Simulation summary

* L10 NiCu: EAM (force field) bulk modulus B0 145 GPa
* yttrium aluminum nitride (YAl₅N₆) (P3m1, #156), biaxially strained by +1.5% in the (112̄0) plane: DFT (PBE) harmonic mean of the directional hole effective masses 0.997 m₀, E_strained − E_unstrained 5.544 meV per atom, mean in-plane normal stress in the tension-positive convention 5.093 GPa
* NbMo₃Se₂Te₆ (Cm, #8): r2SCAN+rVV10 computed band-gap energy 0.00 eV
* hafnium zirconium molybdenum fluoride (HfZr₂MoF₁₂) (R3̄m, #166): DFT (PBEsol) mean atomic volume 17.6 Å³/atom
* Ga₃B₃N₄P₂ (P3m1, #156), under 1.5 GPa pressure: r2SCAN+rVV10 density of states N(E) averaged over approximately EF ± 0.4 eV 0.227 states/eV per atom
* rhombohedral cesium germanium bromide (R3m, #160), biaxially strained by -2% in the (0001) plane: PET-OMAD-S (machine-learned potential) E_strained − E_unstrained 2.762 meV per atom, mean in-plane normal stress in the tension-positive convention -0.697 GPa
* Ti-Ta-Al compound TiTa₂Al₉ (Fmmm, #69): DFT (PBEsol) bulk modulus B0 130 GPa
* palladium(II) selenide (PdSe) (P4₂/m, #84), +1% uniaxial deformation along [100]: DFT (PBE) computed band-gap energy 0.00 eV [observed: unstrained PdSe (P42/m): band gap = 0.2 eV (thermal gap)]
* ordered GeTe₀.₇₅Se₀.₂₅, two-dimensional crystal: DFT (PBE) ionization potential 4.30 eV
* Al2PSb (R3m): GW (G0W0@PBEsol) computed lowest direct bandgap 1.131 eV
* GaSbSeTe2 (Imm2), +1.5% uniaxial strain along [001], other dimensions held: PBE+D3 (remark: doubtful) density of states N(E) averaged over approximately EF ± 0.2 eV 0.352 states/eV per atom
* ordered Cd₀.₅Zn₀.₅S (P4̄m2, #115), +2% uniaxial deformation along [110]: PET-OMat-S (machine-learned potential) mean atomic volume 23.1 Å³/atom
* 2H-CuAlO2 (P63/mmc), at 5 GPa: PBE+D3 computed lowest direct bandgap 2.481 eV
* rock salt silver chloride: vdW-DF-C09 mean atomic volume 20.5 Å³/atom [observed: volume = 21.33 Å³/atom (diffraction)]
* cubic double perovskite Sr₂CaWO₆, under 2 GPa pressure: HSE06@PBE computed lowest direct bandgap 4.746 eV [observed: Sr2CaWO6 (double perovskite, P21/c) at ambient pressure: band gap = 3.51 eV (powder, optical gap quoted from earlier work)]
* cesium lead iodide (CsPbI₃) (I4/mcm, #140): DFT (PBEsol) crystal density 5.082 g/cm³, average nearest-neighbour interatomic distance 3.303 angstrom, unit-cell edge length a 8.614 angstrom, unit-cell parameter c 12.70 angstrom, minimum nearest-neighbour distance for Pb 3.157 angstrom
* Bi₂SeTe₂, two-dimensional crystal: revPBE computed band-gap energy 0.89 eV
* ordered W₀.₂₅Mo₀.₇₅Te₂ (Pmm2, #25), biaxially strained by -0.8% in the (010) plane: rev-vdW-DF2 unit-cell edge length a 3.507 angstrom, cell length b 14.13 angstrom, unit-cell parameter c 6.075 angstrom, crystal density 8.235 g/cm³, average nearest-neighbour interatomic distance 2.727 angstrom, smallest first-neighbour distance of tellurium 2.726 angstrom
* hafnium zirconium titanium nitride (HfZrTiN₃) (P3m1, #156): SCAN density of states N(E) averaged over approximately EF ± 0.2 eV 0.330 states/eV per atom
* Ba₂LaSbO₆ (R3̄, #148): MACE-MPA-0 (machine-learned potential) bulk modulus B0 116 GPa
* scandium aluminum nitride (ScAl₂N₃) (P3m1, #156), keeping the GaAl₂N₃ lattice: DFT (PBEsol) average nearest-neighbour interatomic distance 1.870 angstrom, avg. NN distance at the Sc site (4 neighbors) 1.993 angstrom
* TiMo3 (Cmmm): DFT (PBE) crystal density 8.775 g/cm³, average nearest-neighbour interatomic distance 2.717 angstrom, unit-cell edge length a 3.161 angstrom, cell length b 4.529 angstrom, unit-cell parameter c 8.876 angstrom, avg. NN distance at the Ti site (8 neighbors) 2.750 angstrom
* NbMo₃C₂N₂ (P3m1, #156), +3.6% equibiaxial strain in (0001), other strain components zero: r2SCAN+D3(BJ) density of states N(E) averaged over approximately EF ± 0.2 eV 0.299 states/eV per atom, E_strained − E_unstrained 61.91 meV per atom, mean in-plane normal stress in the tension-positive convention 24.46 GPa
* soda niter (sodium nitrate): DFT (r2SCAN) (remark: doubtful) harmonic mean of the directional hole effective masses 6.869 m₀